tetragonal MgCdTe2 (P4/mmm, #123), -1.5% uniaxial strain along [001], other dimensions held by PET-OMAD-S (machine-learned potential) (remark: without LO-TO splitting) -> top optical phonon 187 cm⁻¹
2H-WS2 (P63/mmc) by GFN1-xTB (tight binding) (remark: doubtful: it relaxed to a cell whose proportions differ from the given one's by over 8%; without LO-TO splitting) -> top optical phonon 450 cm⁻¹ [experimental value: highest zone-centre phonon 438.3 cm⁻¹ (powder, 300 K, infrared reflectance)]
orthorhombic perovskite BaTiO3, -1.5% uniaxial strain along [010] by rigid-ion Morse (force field) (remark: doubtful; without LO-TO splitting) -> top optical phonon 664 cm⁻¹ [experimental value: unstrained BaTiO3 (Amm2): highest zone-centre phonon 532 cm⁻¹ (Raman scattering)]
trigonal SiGe (P-3m1, #164), -1.5% uniaxial strain along [0001] by PET-OMat-S (machine-learned potential) (remark: without LO-TO splitting) -> top optical phonon 472 cm⁻¹ [experimental value: Si0.5Ge0.5 (diamond-type random alloy, Fd-3m): highest zone-centre phonon 490 cm⁻¹ (film, 300 K, Raman scattering)]
orthorhombic IrPdSi2 (Pmm2, #25) by PET-OMat-S (machine-learned potential) (remark: without LO-TO splitting) -> top optical phonon 386 cm⁻¹
monoclinic RuNi3GeSi3 (Pm, #6) by SevenNet-l3i5 (machine-learned potential) (remark: without LO-TO splitting) -> top optical phonon 393 cm⁻¹
PbZrO2Se (P4/mmm), at 5 GPa by MACE-MPA-0 (machine-learned potential) (remark: without LO-TO splitting) -> top optical phonon 415 cm⁻¹
Al2S2Se (P-3m1) by PBE+D3(BJ) (remark: without LO-TO splitting) -> top optical phonon 512 cm⁻¹
tetragonal Ge (P43212, #96), +2.4% uniaxial strain along [110] by CHGNet 0.3.0 (machine-learned potential) (remark: doubtful: it relaxed to a cell whose proportions differ from the given one's by over 8%; without LO-TO splitting) -> top optical phonon 167 cm⁻¹ [experimental value: unstrained Ge (diamond, Fd-3m): highest zone-centre phonon 300.6 cm⁻¹ (Raman)]
hexagonal CaHBr (P63/mmc, #194), on the lattice of CaHI by PBE (remark: without LO-TO splitting) -> top optical phonon 810 cm⁻¹
tetragonal NaZnSb (P4/nmm, #129) by PET-OMat-S (machine-learned potential) (remark: without LO-TO splitting) -> top optical phonon 171 cm⁻¹
Na2Ga (I4/mcm), on the lattice of Na2Au by MACE-MPA-0 (machine-learned potential) (remark: without LO-TO splitting) -> top optical phonon 177 cm⁻¹
trigonal K2PdC2 (P-3m1, #164), +2.4% uniaxial strain along [0001], other dimensions held by vdW-DF-cx (remark: without LO-TO splitting) -> top optical phonon 1756 cm⁻¹ [experimental value: unstrained K2PdC2 (P-3m1): highest zone-centre phonon 1850 cm⁻¹ (powder, Raman)]
rhombohedral CdIn4As4O (R3m, #160) by MACE-MPA-0 (machine-learned potential) (remark: without LO-TO splitting) -> top optical phonon 477 cm⁻¹
K2AgInF6 (Fm-3m) by PET-OMat-S+D3(BJ) (machine-learned potential) (remark: without LO-TO splitting) -> top optical phonon 495 cm⁻¹
tetragonal LuBi2O4Cl (P4/mmm, #123), -1.5% biaxial strain in the (001) plane by PBE (remark: without LO-TO splitting) -> top optical phonon 549 cm⁻¹
tetragonal Y2GaInN4 (I-4m2, #119) by PET-MAD-S 1.6 (machine-learned potential) (remark: without LO-TO splitting) -> top optical phonon 599 cm⁻¹
hcp Pd (P63/mmc, #194) by PBE (remark: without LO-TO splitting) -> top optical phonon 207 cm⁻¹
BiRuO3 (R3c) by PBEsol (remark: without LO-TO splitting) -> top optical phonon 557 cm⁻¹
tetragonal TaRuN (P4/nmm, #129) by PBEsol (remark: without LO-TO splitting) -> top optical phonon 580 cm⁻¹
LaVMo2 (P2/m) by PBEsol (remark: without LO-TO splitting) -> top optical phonon 250 cm⁻¹
wurtzite InN (P63mc), +1.5% biaxial strain in the (10-10) plane, other dimensions held by GFN1-xTB (tight binding) (remark: without LO-TO splitting) -> top optical phonon 419 cm⁻¹ [experimental value: InN (F-43m): highest zone-centre phonon 457 cm⁻¹ (film, Raman scattering)]
rhombohedral Fe2CoPt (R3m, #160) by EAM (force field) (remark: without LO-TO splitting) -> top optical phonon 276 cm⁻¹
orthorhombic Si3Ge5 (Pmm2, #25), +1.5% biaxial strain in the (100) plane by Tersoff (force field) (remark: without LO-TO splitting) -> top optical phonon 473 cm⁻¹